Pt$_{2}$CoFe (I-4m2), with the lattice vectors of FeCoNi$_{2}$ by AM05 -> magnetic moment 1.04 Bohr magnetons per atom
Ge$_{2}$BiSb$_{3}$Se$_{8}$ (C222) by DFT-PBE (remark: doubtful: it includes the strain energy of another functional's geometry) -> ΔE$_{f}$ -0.16 eV per atom
Pd$_{2}$PtFe$_{9}$ (Cmmm) by PET-OMat-S (machine-learned potential) -> frequency of the lowest Γ-point optical mode (negative values denote imaginary frequencies) -36.65 1/cm
sulvanite NbCu$_{3}$S$_{4}$, +1% axial strain in the [001] direction by DFT-PBEsol -> volumetric mass density 4.228 g/cm³, mean NN distance 2.319 Å, d$_{min}$(S–first shell) 2.305 Å, distance from S to its farthest first-shell neighbor 2.345 Å, mean lateral strain ε$_{lat}$ -0.120 %
ordered Sn$_{0.5}$Ge$_{0.5}$Se$_{2}$ (I-4) by HSE06@PBE -> calculated E$_{g}$ (direct) 2.260 eV
EuGa2Ge4 (Cmcm) by PBE+U -> maximum local spin moment 6.750 μ_B
MgCd$_{2}$Se$_{3}$ (P3m1), +1.5% axial strain in the [1-100] direction by r²SCAN0 -> calculated E$_{g}$ (direct) 2.962 eV
CoRh (R-3m), at 12 GPa by DFT-PBEsol -> density of states within about 0.2 eV of the Fermi energy 1.531 states/eV per atom, mean carrier speed at the Fermi energy 3.680 10⁵ m/s, spin polarisation of the electronic states near the Fermi level -4.39 %, maximum local spin moment 1.527 μ_B
Sc2InGaS6 (Cm), -2% biaxial strain in the (001) plane by r²SCAN+rVV10 -> harmonic mean of the directional hole effective masses 0.650 m₀
CaCu5-type Co$_{5}$Y, (10-10) biaxial strain, ε$_{∥}$ = -1.5%, ε$_{⊥}$ = 0 by DFT-PBE -> density of states within about 0.2 eV of the Fermi energy 1.565 states/eV per atom, spin polarisation of the electronic states near the Fermi level -78.21 %, maximum local spin moment 1.495 μ_B, E$_{strain}$ 7.256 meV atom⁻¹, average in-plane normal stress (+ tensile, − compressive) -5.656 GPa; vs measured: unstrained Co5Y (CaCu5 type, P6/mmm): ordered moment = 1.74 μB (for Co, neutron diffraction)
BaBiO3 (Pm-3m), started as R32 by MACE-MPA-0 (machine-learned potential) -> relative total energy (Fm-3m phase taken as zero) 0.00 meV atom⁻¹
NiFe (Pm-3m) by DFT-PBE -> density of states within about 0.2 eV of the Fermi energy 1.599 states/eV per atom, mean carrier speed at the Fermi energy 2.667 10⁵ m/s, spin polarisation of the electronic states near the Fermi level -78.51 %, maximum local spin moment 2.806 μ_B; vs measured: NiFe (alloy, Fm-3m): ordered moment = 2.6 μB (for Fe, neutron diffuse scattering)
InS, sheet by DFT-HSE06 -> calculated E$_{g}$ (direct) 2.671 eV
Cs4HFBr2 (Cmmm), on the lattice of Cs4HFI2 by WC -> calculated E$_{g}$ (direct) 3.408 eV
Rh$_{2}$Ba (Fd-3m) by DFT-PBEsol -> unit-cell edge length a 7.761 Å, volumetric mass density 9.752 g/cm³, mean NN distance 2.902 Å; vs measured: a = 7.852 Å (C15)
Co$_{2}$RhIr (P2/m) by DFT-PBEsol -> ΔE$_{f}$ 0.27 eV per atom